formula  symmetry  case  functional  remark  result  experimental value
SrZn2F6  P-31m  -  r2SCAN meta-GGA  -  theoretical density 4.34 g/cc; ΔE vs. competing phases 12 meV atom⁻¹; cohesive energy 4.24 eV per atom  -
alpha-AlF3  R-3c  -  r2SCAN meta-GGA  -  formation energy per atom -3.87 eV per atom  formation enthalpy = -1504 kJ/mol (298 K)
CsIn4As3Se2  No. 131  -  r2SCAN+rVV10  -  minimum swap energy ΔE_swap over pairs of unlike atoms 2.93 eV  -
Bi3SbS6  No. 26  -  r2SCAN+rVV10  -  shear modulus G 17 GPa; tensile modulus 44 GPa  -
ScZr4Co2Ni3Sn5  No. 5  -  r2SCAN meta-GGA  -  cell volume per atom 19.3 Å³/atom  -
O3-lithium chromium oxide  -  -  r2SCAN meta-GGA  -  theoretical density 4.35 g/cc; cohesive energy 5.11 eV per atom  -
Ba2AlTaO6 (barium aluminum tantalate)  No. 225  -  r2SCAN meta-GGA  -  bulk elastic modulus 178 GPa  -
TaIrSn  No. 115  -  r2SCAN meta-GGA  -  net magnetization 0.00 μB per atom  -
Be2Ge3As2Te  No. 115  -  r2SCAN+rVV10  -  shear modulus G 53 GPa; tensile modulus 128 GPa  -
dolomite-type SrSn(BO3)2  -  -  HSE06 hybrid DFT  -  calculated lowest direct bandgap 6.37 eV; calculated band gap with SOC 5.85 eV  -
AgTiRuO6  No. 65  -  r2SCAN meta-GGA  -  theoretical density 5.81 g/cc; ΔE vs. competing phases 89 meV atom⁻¹; cohesive energy 4.90 eV per atom; N(E_F) 0.30 per eV per atom  -
RaGeSi5N8  No. 8  point defect B_Si  derived from HSE06, and from the study of a defect (r2SCAN, against HSE06's band edges)  -  depth of the dopant acceptor level from the nearest band edge 1.68 eV  -
CaFeO3 (calcium ferrate(IV))  No. 14  (011) surface plane  r2SCAN meta-GGA  -  γ_surf 1.24 J/m²  -
wurtzite boron nitride  -  -  r2SCAN+rVV10  -  bulk elastic modulus 394 GPa  bulk modulus = 400 GPa (wurtzite, 300 K)
PdS2 (palladium disulfide)  No. 2  -  HSE06 hybrid DFT  -  calculated bandgap energy 1.67 eV  PdS2 (Pbca): band gap = 0.7 eV
Cs8PdI6  No. 139  (001) surface plane  r2SCAN+rVV10  -  γ_surf 0.24 J/m²  -
RbY3In2Se6  No. 2  -  HSE06 hybrid DFT  -  calculated lowest direct bandgap 2.14 eV  -
Li2GeI2Br2  No. 166  -  HSE06+D3  -  calculated bandgap energy 2.78 eV  -
GaCrMo2O8  Immm  -  HSE06 hybrid DFT  -  formation energy per atom -1.98 eV per atom  -
Zn4Be16Se19  I-4  (101) surface  r2SCAN+rVV10  may be polar  γ_surf 0.91 J/m²  -
Mg3ZnTe4  I-42m  (110) surface, against: water  r2SCAN+rVV10  -  ionisation potential from a semi-local functional 5.95 eV; EA (semi-local DFT) 3.29 eV  -
PbZr2O6  No. 7  -  r2SCAN meta-GGA  -  shear modulus G 73 GPa; tensile modulus 189 GPa  -
SiTeS  No. 2  -  r2SCAN+D4  -  calculated lowest direct bandgap 2.04 eV  -
Sr3TiN3H  Cmcm  -  r2SCAN+rVV10  -  cell volume per atom 16.8 Å³/atom  -